HSE12s predicts that the (100) surface of BaPtIn3 in P4/nmm (7.2 Å film) has a work function of 3.68 eV. PBEsol predicts that a neutral missing magnesium atom in rhombohedral Ge1 Mg3 Rh3 in R-3m (vs. pure elements, 28 atoms/cell) has a defect formation energy of 2.51 eV. WC predicts that tetragonal Li1 Se2 Tl1(1 1 0) surface in I-42d (slab thickness = 4.2 Å) (remark: doubtful: it includes the strain energy of another functional's geometry) has a surface energy σ of 0.26 J m-2. r2SCAN predicts that carbon substituting for oxygen (3-fold site) in fergusonite yttrium orthotantalate in C2/c (C doping level: 3.12%) has a total magnetic moment per cell of 2 μ_B and a maximum atom-resolved spin moment of 1.033 μ_B. PBEsol gives cubic F6 Na1 Re1 in Fm-3m a lowest optical-branch frequency at the BZ center (negative for an imaginary mode) of 15.71 cm-1. SOGGA predicts that monoclinic Cd1 Mg1 P4 Zn4 in C2/m has a cell volume per atom of 17.2 Å^3/atom. r2SCAN gives cubic Co1 Ga1 Hf1 Rh1(1 1 0) surface in F-43m (slab thickness = 4.3 Å) (remark: doubtful) a work function of 3.99 eV. MACE-MPA-0 (machine-learned potential) predicts that cubic Co1 Cr2 Ge1(1 1 0) surface in F-43m (slab thickness = 4.0 Å) has a surface energy σ of 1.69 J m-2. r2SCAN+SOC gives the (110) surface of Ti2Mo2Rh in I4/mmm (6.6 Å film) a work function of 4.46 eV. PBEsol gives tetragonal Pd3 Sn1(1 0 0) surface in I4/mmm (slab thickness = 6.1 Å) a surface energy σ of 1.55 J m-2. rev-vdW-DF2 gives InVCGe in R3m a cell length a of 2.977 Å, a c of 24.52 Å, a calculated density of 6.626 g/cm³, an average nearest-neighbour interatomic distance of 2.317 Å and a mean interlayer distance of 8.175 Å. LDA gives tetragonal Ga1 Se1 Zr1(1 0 0) surface in P4/nmm (slab thickness = 5.5 Å) a density of states N(E) averaged over approximately EF ± 0.2 eV of 0.603 states/eV per atom. SevenNet-l3i5 (machine-learned potential) gives a neutral missing gallium atom (site 2 of 3) in orthorhombic Al2 Ga5 In1 N8 in C222 (vs. pure elements, 32 atoms/cell) a defect formation energy of 7.12 eV. HSE06 predicts that neutral antisite palladium on the zinc sublattice in monoclinic La5 Pd5 Zn2 in C2/m (calculated in a cell of 36 atoms) has a density of states N(E) averaged over approximately EF ± 0.4 eV of 0.523 states/eV per atom. HSE06 gives the (010) surface of SrAuSbTe3 in P21/m (6.6 Å film) a calculated band-gap energy of 1.25 eV. PBE0+SOC predicts that a neutral missing selenium atom (next to 2 Cd and 2 Hg) in orthorhombic Cd3 Hg1 Se2 Te2 in Amm2 (calculated in a cell of 32 atoms) has a calculated largest energy gap near the Fermi level of 1.915 eV and a calculated highest occupied to lowest unoccupied eigenvalue gap of 1.915 eV. PBEsol+DMFT predicts that neutral antisite zirconium on the cobalt sublattice in B2 zirconium cobalt in Pm-3m (calculated in a cell of 32 atoms) (remark: not the ground state) has a highest long-lived on-site d-electron moment in the paramagnetic (PM) phase of 0.646 μ_B and a largest instantaneous d-shell magnetic moment of 1.536 μ_B. HSE06 predicts that Ca2Zn7In in C222 has a density of states N(E) averaged over approximately EF ± 0.4 eV of 0.361 states/eV per atom. r2SCAN+rVV10 gives the (010) surface of MgHgS2 in Pmc21 (14.0 Å film) an electron affinity χ of 4.64 eV. r2SCAN+rVV10 predicts that a neutral missing vanadium atom in tetragonal Cr1 Mo1 V2 in P4/mmm (calculated in a cell of 32 atoms) has a density of states N(E) averaged over approximately EF ± 0.4 eV of 0.888 states/eV per atom. Experimentally, TaSe2 (P63/mmc) has a work function of 5.5 eV (film, 4 layers, in-situ ultraviolet photoemission). r2SCAN+D3(BJ) predicts that a freestanding sheet of rhombohedral TaSe2 (tantalum(IV) selenide) in R-3m (4 layers thick) has a work function of 4.78 eV. PET-OMat-S (machine-learned potential) gives rhombohedral Ag1 Co3 Cu3(11-20) surface in R3m (slab thickness = 5.1 Å) a surface energy σ of 1.59 J m-2. PBEsol gives a neutral Se vacancy (next to 2 Cd, 1 Mg and 1 Zn) in MgCdZnSe3 in Cm (36-atom cell, from the pure elements) a defect formation energy of 2.82 eV. r2SCAN gives tetragonal C1 Cr1 N1 Nb1 in P4/mmm a density of states N(E) averaged over approximately EF ± 0.4 eV of 0.340 states/eV per atom and a maximum atom-resolved spin moment of 2.631 μ_B. HSE06 gives CaPb3Zr4O12 in P1 a cell length a of 5.817 Å, a lattice parameter b of 5.881 Å and a c of 8.224 Å. r2SCAN predicts that tetragonal As2 Fe4 Sc1(1 0 0) surface in P42/mnm (slab thickness = 6.9 Å) (remark: doubtful) has a surface energy σ of 1.45 J m-2. r2SCAN+rVV10 gives neutral antisite sulfur on the platinum sublattice (next to 4 Se and 2 Te) in monoclinic Pt4 S1 Se5 Te2 in Pm (calculated in a cell of 24 atoms) a density of states N(E) averaged over approximately EF ± 0.4 eV of 0.233 states/eV per atom. r2SCAN predicts that Zr substituting for Hf in tetragonal SrHfO3 in I4/mcm (1 in 8) has a cell length a of 5.746 Å, a c of 8.302 Å, a ⟨d⟩ from the doped site to its 6 NNs of 2.089 Å and a relative change in mean atomic volume of 0.228 %. LDA predicts that orthorhombic Sn2Se3 (tin sesquiselenide) in Pnma (remark: doubtful: the gap is so narrow that the bands may be inverted) has a mh* (harmonic average over directions) of 0.562 m_e. HISS gives neutral antisite titanium on the hafnium sublattice in tetragonal Hf1 N5 Ti3 Zr1 in I4mm (calculated in a cell of 50 atoms) a density of states N(E) averaged over approximately EF ± 0.4 eV of 0.328 states/eV per atom. MS-PBEl gives tetragonal Ir3 Si1 in I4/mcm a density of states N(E) averaged over approximately EF ± 0.4 eV of 0.574 states/eV per atom. LDA gives a neutral missing cesium atom (next to 1 P) in tetragonal As1 Cs2 P1 Sr2 in P4mm (calculated in a cell of 24 atoms) (remark: doubtful: the moment doesn't fit the electron count, so bands are partly filled on this k-mesh) a total magnetic moment per cell of 0.627 μ_B and a maximum atom-resolved spin moment of 0.036 μ_B.